How well do first-principles methods describe GdCu2In (Fm-3m)?

Volume. Calculations give 18.16 Å³/atom with MS-PBEl, 18.91 Å³/atom with HSE12s, 17.14 Å³/atom with LDA+U, 18.26 Å³/atom with r2SCAN, 18.53 Å³/atom with PET-OMat-S (machine-learned potential), 18.73 Å³/atom with HSE06, 17.74 Å³/atom with PBEsol and 18.79 Å³/atom with PBE. In the lab it is 18.32 Å³/atom (diffraction) and 18.31 Å³/atom (diffraction).

Lattice constant a. Calculations give 6.572 Å with PBEsol. In the lab it is 6.641 Å (MnCu2Al type) and 6.643 Å (diffraction).